Calculated properties

iron phosphorus trisulfide (FePS3) (space group C2/m) by r²SCAN0 → calculated band-gap energy 3.4 eV
ScCl3 (space group R-3) by revPBE+D3 → calculated band-gap energy 3.6 eV
monoclinic lithium metazirconate by PBEsol → calculated band-gap energy 3.9 eV; vs experiment: smallest direct gap 5.5 eV (powder, UV-vis diffuse reflectance)
jeppeite (K2Ti6O13) (space group C2/m) by rev-vdW-DF2 → calculated band-gap energy 2.9 eV; vs experiment: band gap 3.5 eV (powder)
double perovskite Ba2MgWO6 (space group Fm-3m) by r²SCANh → calculated band-gap energy 4.2 eV
CdYCsSe3 (space group Cmcm) by vdW-DF-cx → calculated band-gap energy 2.1 eV; vs experiment: optical gap 2.54 eV (for light along the 11.1 Å axis, at an unstated temperature, by optical absorption, on a single crystal)
cotunnite-type lead(II) bromide, structure relaxed with r2SCAN+rVV10 by G0W0@PBE → calculated band-gap energy 4.4 eV; vs experiment: optical gap 3.93 eV (8 K, two-photon excitation spectroscopy)
B2 cesium iodide by B3LYP → calculated band-gap energy 4.8 eV; vs experiment: band gap 6.37 eV
EuBa2SbO6 (space group Fm-3m) by HSEsol → calculated band-gap energy 3.8 eV
double perovskite tricalcium tungstate by r²SCANh → calculated band-gap energy 4.5 eV; vs experiment: band gap 3.6 eV (powder, diffuse reflectance)
orthorhombic BaBr2 (space group Pnma), on the r2SCAN+rVV10 structure by r²SCAN with spin-orbit coupling → calculated band-gap energy 4.6 eV
silver aluminium telluride (AgAlTe2) (space group I-42d), structure relaxed with r2SCAN+rVV10 by HSE06 with spin-orbit coupling → calculated band-gap energy 1.9 eV; vs experiment: band gap 2.27 eV (300 K, room-temperature measurement quoted from Tell et al.)